When tetragonal cesium calcium iodide (Cs2CaI4) in I4/mmm (ε_biax = -0.8% in the (001) plane) is calculated with DD-r²SCANH, the calculated band gap is 6.29 eV.
When CdSnSeO6 in P312 is calculated with LDA+U, the mh* (harmonic average over directions) is 1.237 m₀, the arithmetic mean of the Voigt and Reuss shear moduli is 53.82 GPa, the Young's modulus (Voigt–Reuss–Hill average) is 143.1 GPa, the elastic modulus C11 is 292.9 GPa and the elastic modulus C12 is 155.1 GPa.
When rhombohedral magnesium cadmium germanide (MgCd3Ge8) in R-3m is calculated with DFT (PBEsol), the incompressibility is 54 GPa.
We ran DFT (r2SCAN) on tetragonal cesium zinc arsenide (CsZnAs) in P4/nmm and found that its volume is 28.8 Å3/atom.
We ran N12 on cubic MgSiF6 in Fm-3m and found that its νH is 0.264, its isotropic aggregate VP is 7.569 km s⁻¹, its transverse sound velocity vt of the polycrystalline aggregate is 4.285 km s⁻¹ and its elastic Debye temperature θD is 619.8 K.
We ran DFT (PBEsol) on monoclinic calcium zirconium titanium oxide (Ca2ZrTiO6) in C2/m (lattice fixed to that of Sr2ZrTiO6) (remark: without LO-TO splitting) and found that its highest-frequency Γ mode without LO–TO splitting is 739 cm⁻¹.
When orthorhombic yttrium carbide (Y3C) in Immm is calculated with DFT-LDA, the E_f is -0.18 eV atom⁻¹.
We ran DFT (r2SCAN) on orthorhombic magnesium scandium aluminum oxide (MgScAlO4) in Imma and found that its mean interatomic distance between scandium and its 6 nearest neighbouring atoms is 2.085 Å.
We ran DFT (PBEsol) on Ga4PAs2Sb in P-42m and found that its volume is 23.4 Å3/atom.
We ran hybrid DFT (HSE06) on trigonal titanium vanadium tungsten nitride (TiV2WN4) in P3m1 (lattice fixed to that of TiTa2WN4) and found that its calculated band gap is 0.00 eV.
We ran DFT (PBEsol) on tetragonal intermetallic Zr2Cd in I4/mmm and found that its lowest ω_opt(Γ) (< 0 if imaginary) is 101.0 cm⁻¹, its basal-plane resistivity due to electron-phonon scattering at room temperature is 26.90 micro-ohm cm, its phonon resistivity ρph parallel to c at room temperature is 29.52 micro-ohm cm, its λep is 0.431 and its 300 K electron mean free path is 5.486 nm.
We ran DD-r²SCANH on β-cristobalite SiO2 in I-42d (shear strain of +4.5% between the [110] and [001] directions) and found that its calculated direct gap Eg,dir is 10.49 eV. As measured, unstrained SiO2 (P42/mnm) has an optical gap of 8.75 eV (single crystal, 290 K, optical absorption threshold).
When rock-salt MgSe in Fm-3m (-3% biaxial strain in the (001) plane) is calculated with GLLB-SC, the calculated direct gap Eg,dir is 4.664 eV. Experimentally, unstrained MgSe (zincblende, F-43m) has a band gap of 4.0 eV.
We ran MACE-MPA-0 (machine-learned potential) on VRu2 in Immm and found that its arithmetic mean of the Voigt and Reuss shear moduli is 82.42 GPa, its Young's modulus (Voigt–Reuss–Hill average) is 224.0 GPa, its νH is 0.359, its isotropic aggregate VP is 6.073 km s⁻¹, its transverse sound velocity vt of the polycrystalline aggregate is 2.848 km s⁻¹ and its elastic Debye temperature θD is 398.1 K.
When Ta5Pt3 in Cmmm is calculated with BEEF-vdW, the DOS within ~0.2 eV of EF is 0.803 states/eV per atom.
When monoclinic In2GeBr2I2 in C2/m is calculated with hybrid DFT (HSE06), the calculated band gap is 1.61 eV.
When rhombohedral barium zirconium oxide (BaZrO3) in R-3 is calculated with rev-vdW-DF2, the volume is 16.4 Å3/atom. As measured, BaZrO3 (Pm-3m) has a volume of 14.73 Å³/atom (diffraction).
When monoclinic Pt2NbS3Se3 in Cm is calculated with HSE06+D3(BJ), the volume is 19.3 Å3/atom.
When CaTlSbBr6 in P312 is calculated with r²SCAN+SOC, the volume is 37.2 Å3/atom.
We ran PBEsol+DMFT on LuCoH6 in R-3m and found that its largest paramagnetic-state d-shell local moment at long times is 0.000 μB and its largest instantaneous d-shell magnetic moment is 1.233 μB.
We ran WC on trigonal LiCsGeF6 in P312 (remark: doubtful) and found that its mh* (harmonic average over directions) is 3.778 m₀.
We ran DFT (r2SCAN) on cubic intermetallic Sc2ZnGa in Fm-3m and found that its volume is 18.5 Å3/atom.
When orthorhombic Ag2CuSbTe4 in Cmmm is calculated with DFT (PBEsol), the incompressibility is 73 GPa.
When trigonal intermetallic TaTiMo4 in P-3m1 is calculated with rSCAN, the DOS within ~0.2 eV of EF is 0.746 states/eV per atom.